Computed values

1. Sr$_2$OTe (P4/nmm), cell parameters taken from Ba$_2$OTe: revPBE0 calculated E$_g$ 3.62 eV
2. Sr2Ir2GaSi (P4mm): HISS calculated E$_g$ 0.00 eV
3. TaCuAg2Te4 (P-42m), at 1.5 gigapascals: r²SCANh calculated E$_g$ 1.81 eV
4. Ba2BiTaO6 (R-3), -2% biaxial strain in the (10-10) plane: DFT-HSE06 (remark: doubtful: the cells may differ in a second way, such as a distortion that only some of them made, so their differences needn't come from the stated change) calculated E$_g$ 3.29 eV [experiment: Ba2BiTaO6 (R-3): band gap 3.2 eV (film, 40 nm, optical absorption)]
5. H$_2$Sb$_2$ZrO$_6$ (P$\bar{3}$m1): r²SCANh calculated E$_g$ 4.65 eV
6. GaAl3PSb3 (Pm): DD-RSH-CAM calculated E$_g$ 1.06 eV
7. Ni$_3$SnN (Pm$\bar{3}$m): HISS calculated E$_g$ 0.00 eV
8. Hf$_3$SeS$_2$ (Cmcm): DFT-r2SCAN calculated E$_g$ 0.00 eV
9. Cd$_6$S$_5$Se (Pmm2): DFT-HSE06 calculated E$_g$ 1.87 eV
10. Pt$_4$AgTi$_4$Cu (Pmm2): DFT-HSE06 calculated E$_g$ 0.00 eV
11. ZrGeO$_4$ (zirconium germanate) (Cmmm): r²SCAN0 calculated E$_g$ 4.27 eV
12. BiNbO$_4$ (bismuth niobate) (Cmc2$_1$): DD-r²SCANH calculated E$_g$ 4.04 eV [experiment: BiNbO4 (Pnna): band gap 3.08 eV (powder, diffuse reflectance)]
13. Sc$_3$AlSi$_2$ (Immm), strained +1.12% in shear between [100] and [010]: DFT-HSE06 calculated E$_g$ 0.00 eV
14. Li$_2$ScYSe$_4$ (P2/m): DD-PBE0 calculated E$_g$ 2.30 eV
15. Ge6SSeTe4 (P3m1), (0001) plane strained biaxially by -3%: LC-ωPBE (remark: doubtful: the k-points may have missed a band edge, or a crossing of bands) calculated E$_g$ 3.21 eV
16. AgHg$_2$AlO$_4$ (I$\bar{4}$2m): DFT-HSE06 (remark: doubtful) calculated E$_g$ 0.51 eV